LiFeP2O7 (P21): calculated and measured properties

Volume. Calculations give 12.3 Å³/atom with CHGNet 0.3.0 (machine-learned potential), 12.2 Å³/atom with PBE+U, 11.84 Å³/atom with DFT (PBEsol) and 11.74 Å³/atom with r2SCAN+U. Measurements give 11.51 Å³/atom (diffraction) and 11.60 Å³/atom (diffraction).

Band gap. Calculations give 3.00 eV with r2SCAN+U, 2.40 eV with PBE+U and 4.17 eV with HSE06 hybrid DFT. In the lab it is 2.58 eV (optical gap, single crystal, absorption edge in optical transmission).

Néel temperature. Calculations give 31 K with r2SCAN+U. Measurements give 26.9 K (by ac susceptibility, on a single crystal).